* Pb2Si4C3Ge3 (space group P3m1, #156): rev-vdW-DF2 lattice constant a 3.419 Å, lattice constant c 21.35 Å, density 5.998 g/cm³, mean distance to the nearest neighbour 2.152 Å, shortest distance from Ge to its first shell of neighbours 2.296 Å, longest distance from Ge to its first shell of neighbours 2.800 Å
* Zr2Hf2Se4Te3S, sheet, -1% uniaxial strain along a shortest lattice vector: PBEsol (remark: doubtful) work function 5.00 eV
* V4Mn3PbO12 (space group Im-3, #204): MACE-MPA-0 (machine-learned potential) (remark: without LO-TO splitting) highest zone-center phonon 444 cm-1
* zinc telluride (space group P6_422, #181): PBEsol volume 25.0 Å³/atom [expt.: ZnTe (F-43m): volume 28.22 Å³/atom (diffraction)]
* ordered In0.5Al0.5P (space group R3m, #160), at 8 GPa: PBEsol volume 20.9 Å³/atom
* AgAuCu3Al5 (space group Cm), -1% biaxial strain in the (100) plane: PET-OMat-S (machine-learned potential) volume 15.3 Å³/atom
* gold(I) bromide (space group I4_1/amd, #141), at 6 GPa: PBE (remark: doubtful) lattice constant c 9.158 Å, mean distance to the nearest neighbour 2.449 Å, shortest distance from Br to its first shell of neighbours 2.449 Å, longest distance from Br to its first shell of neighbours 2.449 Å [expt.: AuBr (I41/amd) at ambient pressure: a = 6.94, c = 9.252 Å (diffraction)]
* TiVO4 (space group Pnc2), -1.2% biaxial strain in the (100) plane: PBEsol density of states within about 0.4 eV of the Fermi level 0.424 states/eV per atom, spin polarisation near the Fermi level 90.79 %, largest spin moment on one atom 0.936 μB, energy relative to the unstrained cell 3.753 meV/atom, mean in-plane stress, positive in tension -4.794 GPa
* Li2BiNbO6 (space group R3): RPBE (remark: doubtful) hole mass (harmonic mean over directions) 2.510 m_e
* PbSi2Ge3 (space group I-4m2, #119), on the lattice of SnSi2Ge3: PBE mean distance to the nearest neighbour 2.471 Å, mean distance from the Pb site to its 4 nearest neighbours 2.669 Å
* MgZn4O5 (space group Cm), +0.5% biaxial strain in the (100) plane: PBEsol energy relative to the unstrained cell 0.289 meV/atom, mean in-plane stress, positive in tension 0.927 GPa
* iron trigallide (space group P4_2/mnm, #136), +1% biaxial strain in the (001) plane: r2SCAN (remark: doubtful) electron effective mass 1.01 m_e
* ordered Sb0.5P1.5Al (space group P3m1, #156): r2SCAN density of states within about 0.2 eV of the Fermi level 0.239 states/eV per atom
* zincblende silicon carbide: PBEsol energy relative to the R3m structure 0.39 meV/atom
* Zr4VN5 (space group R-3m): PET-OMat-S (machine-learned potential) formation energy -1.63 eV/atom
* Ti2N2O (space group Cmc2_1, #36): PBE electron effective mass 0.94 m_e